AlMgNY₂ (P4/mmm, No. 123), C(N) defect, 1 in 8 by LDA (remark: doubtful: it includes the strain energy of another functional's geometry) -> energy of substitution 3.37 eV
SrCuCrAs2 (I-4m2) by MACE-MPA-0 (machine-learned potential) (remark: without LO-TO splitting) -> ω_max(Γ) 220 cm-1
Al₄BGa₃N₈ (Cm, No. 8), V(Al) (q = 0) defect (site 2 of 3), 32-atom cell, from the pure elements by PBEsol -> E_f 8.91 eV
ReSe₄Zr, In(Re) defect in a sheet, 1 in 6 by r2SCAN -> E_vac − EF 5.56 eV
AlBiSe (P2₁/m, No. 11), freestanding sheet, 1 layer by r2SCAN (remark: doubtful: it includes the strain energy of another functional's geometry) -> ΔHf -0.50 eV atom⁻¹
C₂Hf₄N₃Ti (Immm, No. 71), (001) facet, 7.9 Å film by TM -> average DOS within approximately ±0.2 eV of the Fermi level 0.414 states/eV per atom
Hf₃InTi₁₂ (Imm2, No. 44) by PBEsol -> computed band gap 0.00 eV
Ag₃CaIn (I4mm, No. 107), (100) facet, 10.3 Å film by r2SCAN -> nearest-neighbor distance averaged over all atoms 2.830 Å, distance between the top and bottom atomic planes of the slab 8.650 Å, minimum nearest-neighbour distance 2.668 Å
MnPdP (P-62m), neutral H interstitial, 27-atom cell by HSE06 -> average DOS within approximately ±0.4 eV of the Fermi level 0.324 states/eV per atom, spin polarization ratio near the Fermi energy -6.50 %, M_tot per cell 28.16 Bohr magnetons, maximum site-projected spin moment 3.349 Bohr magnetons
F₆MnNaRb₂ (I4/mmm, No. 139), (100) facet, 5.9 Å film by HSE06 -> specific surface energy 0.38 J m⁻²
B₄NP₃ (Imm2, No. 44) by RPA@r2SCAN (remark: doubtful: the cell and its end members may not have kept one structure) -> E_mix (ref. BN and BP, both Fmm2) 186.1 meV atom⁻¹
Pb₄S₃Se (Fmm2, No. 42) by HSE06 -> computed largest eigenvalue gap in the neighborhood of the Fermi level 0.650 eV, computed E_LUMO − E_HOMO 0.650 eV
tellurium dioxide (Fdd2, No. 43), (010) facet, 10.6 Å film by r2SCAN -> E_vac − E_VBM 6.11 eV
MoSe₈TiZr₂ (C2/m, No. 12), freestanding sheet, 1 layer by r2SCAN -> computed band gap 0.00 eV
AsScTe (P4/nmm, No. 129) by HSE06 -> average DOS within approximately ±0.2 eV of the Fermi level 0.297 states/eV per atom
AgBS₂ (C2/c, No. 15), (001) facet, 11.6 Å film by BEEF-vdW -> E_vac − E_VBM 6.25 eV
stishovite (silica) by HSE06 -> V/N 7.8 Å³ per atom [measured: volume 7.77 Å³/atom (diffraction)]
Cl₆TaTl₂ (P3̄m1, No. 164) by PBEsol -> ΔHf -1.18 eV atom⁻¹
CoNi6Ge (P-6m2), middle pair by PET-OMat-S (machine-learned potential) -> pair interaction energy (negative = attractive) 0.011 eV
Al₃As₅Ga₃Sb (Pm, No. 6), V(As) (q = 0) defect (site 2 of 5), 24-atom cell by r2SCAN -> computed E_LUMO − E_HOMO 0.000 eV
Ga2TeS (P-3m1), sheet, 4 layers by rev-vdW-DF2 -> E_vac − E_VBM 5.54 eV
BF₅Li₂ (I4₁/amd, No. 141), V(F) (q = 0) defect (4-fold site), 32-atom cell by PBEsol -> computed largest eigenvalue gap in the neighborhood of the Fermi level 6.268 eV, computed E_LUMO − E_HOMO 0.561 eV
InSbSe₃ (P3m1, No. 156), freestanding sheet, 3 layers by rVV10 (remark: doubtful) -> EA 4.75 eV
Ir₃Si₇ (Im3̄m, No. 229), V(Si) (q = 0) defect (next to 3 Ir and 1 Si), 40-atom cell, Ir-rich by PBEsol -> E_f 1.63 eV
AuGa₃Ge₂La₃ (P6̄2m, No. 189), (101̄0) facet, 6.3 Å film by r2SCAN -> computed band gap 0.00 eV
Br₂CdCl₂Na₂ (Cmmm, No. 65) by PET-OMAD-S (machine-learned potential) -> bulk modulus K 17 GPa
Mo3Ge2Si4 (I4/mmm), (101) surface, 9.6 Å film by SevenNet-0 (machine-learned potential) -> specific surface energy 1.22 J m⁻²
In7AlP8 (Fmm2), neutral In vacancy (site 3 of 3), 32-atom cell, from the pure elements by r2SCAN+D4 (remark: doubtful) -> E_f 4.81 eV
CoGe₂Y (Cmcm, No. 63), (100) facet, 6.1 Å film by r2SCAN -> E_vac − EF 4.14 eV
Rb2Sb2SSe3 (P1), Br substituting for Se (site 2 of 3), 1 in 12 by HSE06 -> lattice parameter along the a axis 6.791 Å, b 7.057 Å, length of lattice vector c 7.139 Å, ΔV_atom/V_atom 0.074 %
N₅Ti₆ (C2/m, No. 12), (110) facet, 12.8 Å film by r2SCAN+D3(BJ)-ATM -> E_vac − EF 3.29 eV
Zr2Zn3Al3 (Pmmm), Ti substituting for Zr, 1 in 8 by r2SCAN -> lattice parameter along the a axis 4.035 Å, b 4.059 Å, length of lattice vector c 8.018 Å, mean distance between the dopant and its 12 nearest neighbours 2.806 Å, ΔV_atom/V_atom -1.231 %